Calculated properties

When tetragonal Ag1 Be3 Cu5 Re1 (P4mm, no. 99) is calculated with r2SCAN, the mass per unit volume is 9.42 g/cm³, the cohesion energy is 4.11 eV atom⁻¹ and the density of states at the Fermi level is 0.386 per eV per atom.

We ran HSE06 on tetragonal As2 Cd1 Si1 (P-42c, no. 112) and found that its computed bandgap energy is 0.50 eV. Measurements on As2 Cd1 Si1 (chalcopyrite, I-42d) find a band gap of 1.6 eV (298 K).

When a (001)-oriented surface of monoclinic Bi3 La1 Nb2 O11 Pb1 Te1 (P21/m, no. 11) is calculated with r2SCAN, the electron work function is 5.94 eV.

We ran Boltzmann equation in r2SCAN+U on HfV2O6 (C2/m) and found that its wave-like tunneling fraction of the lattice thermal conductivity at 300 K from the Boltzmann transport equation with r2SCAN+U is 4.88 % and its r2SCAN+U average phonon linewidth-to-frequency ratio at 300 K is 2.3 %.

We ran r2SCAN+rVV10 on Cd8SbAsP2I4 (P-4) and found that its magnetic moment per atom is 0.00 Bohr magnetons per atom.

When cubic Ir2 Te4 Zn1 (Fd-3m, no. 227) is calculated with r2SCAN+rVV10, the formation enthalpy is -0.32 eV atom⁻¹.

We ran r2SCAN on tetragonal Mo7 Ni1 Sc2 (P4/mmm, no. 123) and found that its bulk elastic modulus is 191 GPa.

When rhombohedral Fe1 Se2 Zn1 (R3m, no. 160) is calculated with HSEsol, the computed minimum direct band gap is 2.70 eV, the computed Eg (with SOC) is 2.53 eV, the mass per unit volume is 5.11 g/cm³ and the energy relative to the most stable decomposition products is -17 meV per atom.

We ran r2SCAN on triclinic Cl1 F7 H16 N8 Zn8 (P1, no. 1) and found that its static k value is 4.7.

We ran r2SCAN on TcGe (P213) and found that its magnetic moment per atom is 0.00 Bohr magnetons per atom.

When orthorhombic O6 Ti1 Tl2 W1 (Imma, no. 74) is calculated with HSE06, the formation enthalpy is -1.99 eV atom⁻¹.

We ran Boltzmann equation in PET-MAD, on a structure that the potential relaxed and DFT didn't on Ca2TeO5 (Pna21) (temperature: 300) and found that its coherence (tunnelling) conductivity normalised to total κL at 300 K (BTE, MLIP force constants) is 61.46 %, its proportion of heat-carrying phonon scattering due to 4-phonon interactions at 300 K (Peierls-Boltzmann equation, machine-learning force field) is 10.4 %, its MLIP-BTE mean free path Λ50 at 50% thermal conductivity accumulation at 300 K is 1.7 nm, its a-axis lattice thermal conductivity at 300 K (BTE, machine-learned potential) is 1.15 W/m·K, its lattice contribution to the thermal conductivity along b at 300 K (Boltzmann transport, ML interatomic potential) is 0.94 W/m·K and its phonon thermal conductivity along the c axis at 300 K from the BTE with an ML potential is 1.12 W/m·K.

We ran r2SCAN with the coupling to phonons on monoclinic Pa1 Tc2 Y2 (C2/c, no. 15) and found that its electronic heat capacity coefficient γel (r2SCAN functional) is 12.74 mJ/(mol K²).

When orthorhombic Pd2 Si1 (Pnma, no. 62) is calculated with r2SCAN, the cell volume per atom is 14.2 Å³/atom. Experiment gives Pd2 Si1 (P-62m) a volume of 13.94 Å³/atom (diffraction).

We ran LDA on TlBi (P63/mmc) and found that its cell volume per atom is 28.9 Å³/atom.

We ran r2SCAN on beta-MoSi2 (P6222) and found that its mass per unit volume is 6.33 g/cm³, its energy relative to the most stable decomposition products is 30 meV per atom and its cohesion energy is 5.43 eV atom⁻¹. As measured, MoSi2 (P6222) has a density of 6.32 g/cm³ (β, CrSi2 type).

When the (11-1) surface of AuSbTe (C2/m) is calculated with r2SCAN+rVV10, the specific surface energy is 0.41 J/m^2.

When rhombohedral In1 S2 Ta1 Tl2 (R3m, no. 160) is calculated with r2SCAN+rVV10, for the best-conducting or the mean polarisation (remark: above a zero of ε1 at 4.76 eV that is too damped to count), the lowest plasmon resonance energy (max-conductivity or avg. polarization) is 11.00 eV.

We ran Boltzmann equation in r2SCAN, with Ga's mass set to 27 on CuAu-ordered GaAlN2 (temperature: 300, grain: 20, mass of: Ga, mass: 27.0) and found that its orientation-averaged phonon thermal conductivity at 300 K from the Boltzmann transport equation using r²SCAN and a modified mass for one element is 236.60 W/m·K, its maximum directional κL at 300 K from the r2SCAN phonon Boltzmann transport equation with one element's mass modified is 239.83 W/m·K, its lowest directional κL at 300 K (r2SCAN, phonon BTE, mass of one element altered) is 230.12 W/m·K, its κL,max/κL,min at 300 K (r²SCAN, BTE, mass of one element modified) is 1.04, its isotopically pure average lattice thermal conductivity at 300 K (r2SCAN, BTE, one element's mass changed) is 247.02 W/m·K and its average phonon linewidth-to-frequency ratio at 300 K from the r2SCAN Boltzmann transport equation with the mass of one element modified is 0.21 %.

When tetragonal Ag1 Al2 Cu1 Te4 (I-42m, no. 121) (temperature: 600, bands: hse06, carriers: electrons, doping: 19) is calculated with strained cells' stresses (r2SCAN), the P-wave modulus (AMSET input) is 81 GPa.

When tetragonal Mg1 Te5 Zn4 (I-4, no. 82) is calculated with HSEsol, the ε∞ is 6.90, the lowest optical phonon frequency at Γ is 62 cm^-1 and the highest zone-centre vibrational frequency including the LO shift is 271 cm^-1.

We ran r2SCAN on orthorhombic Ag1 As3 Si2 (Imm2, no. 44) and found that its bulk elastic modulus is 73 GPa.

We ran r2SCAN+D4 on tetragonal Cl4 Cu1 Ga1 (P-42c, no. 112) and found that its computed bandgap energy is 2.35 eV.

We ran Boltzmann equation in r2SCAN on hexagonal Bi1 Nb3 S6 (P6322, no. 182) (temperature: 300) and found that its mean fractional phonon linewidth ⟨Γ/ω⟩ at T = 300 K from r²SCAN is 0.7 % and its proportion of κL due to wave-like phonon tunnelling at 300 K (Boltzmann equation, r2SCAN) is 2.60 %.

We ran HSE06 with spin-orbit coupling where it matters, averaged at 300 K, over all directions on Pb2TeI2 (R-3m) and found that its average effective mass of holes with the HSE06 hybrid functional is 0.34 m_0.

When CuPdTe (Pnma) is calculated with r2SCAN, the mass per unit volume is 8.96 g/cm³, the energy relative to the most stable decomposition products is 98 meV per atom, the cohesion energy is 3.57 eV atom⁻¹ and the density of states at the Fermi level is 0.52 per eV per atom.

When spinel ZnCo2O4 (temperature: 300) is calculated with HSE06, the largest eigenvalue of the κl tensor at 300 K (HSE06 + BTE) is 65.30 W/m·K, the directionally averaged lattice thermal conductivity κL of the isotopically pure crystal at 300 K from the HSE06 phonon BTE is 68.34 W/m·K, the τ_4ph⁻¹/τ_tot⁻¹ for heat-carrying phonons at T = 300 K (HSE06, Boltzmann equation) is 3.7 %, the mean free path above which phonons carry half of the heat at 300 K (Boltzmann transport, HSE06) is 235.7 nm, the lattice thermal conductivity along the a axis at 300 K from the Boltzmann transport equation with HSE06 is 65.30 W/m·K and the lattice thermal conductivity κb at 300 K from HSE06 BTE calculations is 65.30 W/m·K.

We ran r2SCANh on Ti4Ta2O13 (Ima2) and found that its cell volume per atom is 9.7 Å³/atom.

We ran r2SCAN on orthorhombic Al4 B4 Mo1 W3 (Imm2, no. 44) and found that its modulus of rigidity (G) is 156 GPa and its Young modulus is 385 GPa.

When trigonal Al1 La1 O6 Te1 (P312, no. 149) (temperature: 300) is calculated with Boltzmann equation in r2SCAN, the r2SCAN BTE lattice thermal conductivity at 300 K, averaged over x, y and z is 8.30 W/m·K, the 300 K lattice thermal conductivity (LTC) in the lowest-κ direction from r2SCAN Boltzmann transport calculations is 7.25 W/m·K, the lattice thermal conductivity anisotropy ratio κ_max/κ_min at 300 K (BTE, r2SCAN) is 1.22, the average phonon linewidth-to-frequency ratio at 300 K from the Boltzmann transport equation with r2SCAN is 1.13 % and the proportion of κL due to wave-like phonon tunnelling at 300 K (Boltzmann equation, r2SCAN) is 2.22 %.

When Zr2Nb (P-3m1) is calculated with r2SCAN, the magnetic moment per atom is 0.00 Bohr magnetons per atom.

When monoclinic Ga2 In6 S7 Se1 (Pm, no. 6) is calculated with DD-r2SCANH with spin-orbit coupling, the offset of the lowest direct gap above the band gap computed with DD-r²SCANH is 0.35 eV.